DFT results

| Crystal | Space group | System | Functional | Result | experiment |
|---|---|---|---|---|---|
| HfTa2SiC4 | #156 | - | GGA-PBEsol | elastic constant C33 173.8 GPa; elastic constant C44 79.08 GPa; Poisson's ratio (Hill average) 0.369; longitudinal speed of sound in a polycrystal 5.123 km/s; transverse speed of sound in a polycrystal 2.336 km/s; elastic Debye temperature 330.9 K | - |
| Sn2Cu4Sr | #140 | +2.4% biaxial strain in the (001) plane | GGA-PBEsol | theoretical band gap 0.00 eV | - |
| V2Ta5 | #166 | - | r²SCAN | volume 16.8 Å³ per atom | - |
| Al6AsN5 | #157 | - | r²SCAN | bulk modulus 174 GPa | - |
| 1T-Lu2CCl2 | - | - | rev-vdW-DF2 | volume 20.1 Å³ per atom | - |
| TiRb2BrCl5 | #107 | +1.5% uniaxial strain along [110] | HSE | mean transverse strain -0.501 % | - |
| IrCo2Cu2Al | Imm2 | at 3 GPa | GGA-PBEsol | lattice constant a 4.115 Å; lattice constant b 4.900 Å; lattice constant c 7.134 Å; density 10.72 g/cm³; mean distance to the nearest neighbour 2.392 Å; shortest distance from Al to its first shell of neighbours 2.395 Å | - |
| BiInCd2O6 | #146 | - | rMGGAC | mean electron effective mass 0.18 electron masses | - |
| ScCl3 | - | sheet | r²SCAN | mean distance to the nearest neighbour 2.497 Å; height between the outermost atoms 2.840 Å; lattice constant a 6.413 Å; mean distance from the Sc site to its 6 nearest neighbours 2.497 Å | - |
| LaSi3 | #221 | - | HSE | formation energy -0.11 eV per atom | - |
| Ca4K2RbCsAs4 | #107 | - | vdW-DF2 | theoretical smallest direct gap 1.376 eV | - |
| Au2PdF5 | #12 | +1% uniaxial strain along [100] | r²SCAN+D3(BJ) | energy relative to the unstrained cell 0.520 meV/atom; uniaxial stress, positive in tension 1.205 GPa | - |
| Al2Ir | #225 | -2% uniaxial strain along [111] | HSE | theoretical band gap 0.00 eV | - |
| V7Ta | #139 | - | HSE | lowest optical phonon at the zone centre (negative if imaginary) 88.57 cm⁻¹ | - |
| C6F6 | P21/c | - | r²SCAN+D3(BJ) | volume 11.9 Å³ per atom | C6F6 (I41/a): volume 12.62 Å³/atom (125 K, diffraction) |
| Ni5Zn | #65 | - | rVV10 | density of states within about 0.2 eV of the Fermi level 1.254 states/eV per atom; spin polarisation near the Fermi level -60.44 %; largest spin moment on one atom 0.456 μB; magnetocrystalline anisotropy (positive for an easy axis) -0.006 meV/atom; magnetocrystalline anisotropy per volume (positive for an easy axis) -0.086 MJ/m³; orbital moment of the most magnetic element 0.036 μB | - |